Simulation summary

Sn3Ge3N8 in P-6 | SevenNet-l3i5 (machine-learned potential) | Hill-averaged shear modulus GH: 51.56 GPa | Hill-averaged Young's modulus: 134.4 GPa | elastic constant C11: 180.5 GPa | elastic constant C12: 91.62 GPa | elastic constant C13: 57.20 GPa | elastic constant C33: 256.1 GPa
monoclinic Mg2ZnO3 (100) in P21/m, 5.1 Å thick | PBEsol+D3(BJ) | E_vac − E_CBM: 5.62 eV
MoSSe in P-6m2 | rVV10 | calculated widest band gap in the vicinity of the Fermi level: 0.521 eV | calculated HOMO-LUMO energy gap ΔEHL: 0.521 eV [measured: MoSSe (Janus 1H monolayer, P3m1): optical gap = 1.75 eV (monolayer, 77 K, photoluminescence)]
orthorhombic TiNb2MoSi8 in C222, Si-site In (In_Si) (next to 1 Mo, 3 Nb, 9 Si and 1 Ti), site fraction 1/16 | PBEsol | DOS near EF (about ±0.4 eV): 0.385 states/eV per atom
CoIr3Si4 in Pm | MACE-MPA-0 (machine-learned potential) | B0: 188 GPa
cubic Li2AgAl in F-43m, neutral antisite Ag on the Li sublattice (Ag_Li) (next to 4 Al and 4 Li), 32-atom host supercell | r2SCAN | average outward displacement of the defect's nearest neighbors: -0.017 Å | maximum change in position of a host atom: 0.040 Å
HfSeTe, neutral vacant Se site (Va_Se) in a sheet, 36-atom simulation cell, biaxially strained in-plane by +2% | PBE (remark: doubtful) | electron work function: 4.58 eV
hexagonal ReFeAs in P-62m, As-site Ge (Ge_As) (3-fold site), site fraction 1/9 | MACE-MPA-0 (machine-learned potential) | substitution energy E_sub: -0.29 eV
tetragonal TiTaRuCo in P4mm | LDA | net magnetic moment μ: 0.00 μB/atom
RhTaO4 in I41md, (110) surface, 9.5 Å film | r2SCAN | nearest-neighbor distance averaged over all atoms: 1.922 Å | height difference between the highest and lowest nuclei in the film: 9.094 Å | minimum nearest-neighbour distance: 1.852 Å
MgGeN2 in R3m, (11-20) surface, 4.8 Å film | PBEsol | E_vac − E_CBM: 4.45 eV
Ag in Fm-3m, (001) surface, 10.1 Å film | vdW-DF | electron work function: 4.09 eV [measured: work function = 4.64 eV (fcc, single crystal, (001) face)]
tetragonal Ti2ZrCN2 in I4mm, N-site P (P_N) (next to 2 Ti and 4 Zr), site fraction 1/10 | r2SCAN | length of lattice vector a: 3.165 Å | unit-cell parameter c: 13.41 Å | avg. dopant–NN distance (6 neighbors): 2.380 Å | volumetric strain based on volume per atom: 4.219 %
BiSb3S3Te3, 2D sheet | PBEsol+D3 (remark: doubtful) | E_vac − E_CBM: 4.32 eV
NiAs-type nickel(II) telluride (10-10), 10.3 Å thick | PBEsol | DOS near EF (about ±0.2 eV): 0.587 states/eV per atom
trigonal InAlN2 in P3m1, neutral interstitial N (N_i), 36-atom host supercell | PBEsol | net spin magnetic moment per cell: 1 μ_B | largest local spin magnetic moment μ_spin: 0.207 μ_B
SnGe in Pmma, (100) surface, 4.3 Å film, hydrogen-capped | PBEsol | E_vac − E_CBM: 3.44 eV
monoclinic Mg2SiGeN4 in Pc | PET-MAD-S 1.6 (machine-learned potential) | vt (polycrystal): 5.155 km s⁻¹ | Debye temperature from elastic constants: 761.8 K
C54-titanium disilicide (001), 6.4 Å thick | PBEsol | DOS near EF (about ±0.2 eV): 0.919 states/eV per atom
orthorhombic GaAl2As3 (100) in Imm2, 12.1 Å thick | PBEsol | E_vac − E_CBM: 4.31 eV
TiRhCoAl in P4mm, (110) surface, 6.4 Å film | RPBE | DOS near EF (about ±0.2 eV): 0.528 states/eV per atom
trigonal Ga2NAs (11-20) in P3m1, 5.4 Å thick | LDA | calculated band gap: 0.51 eV
4H-copper (0001) in P63/mmc, 6.3 Å thick | PBE+D3 (remark: doubtful: it includes the strain energy of another functional's geometry) | E_surf: 2.14 J/m² [measured: Cu (Fm-3m): mean surface energy = 1.75 J/m² (in ultra high vacuum or helium)]
rhombohedral ZrHfCN in R3m, Zr-site W (W_Zr), 25% W-doped | PBEsol | DOS near EF (about ±0.4 eV): 0.276 states/eV per atom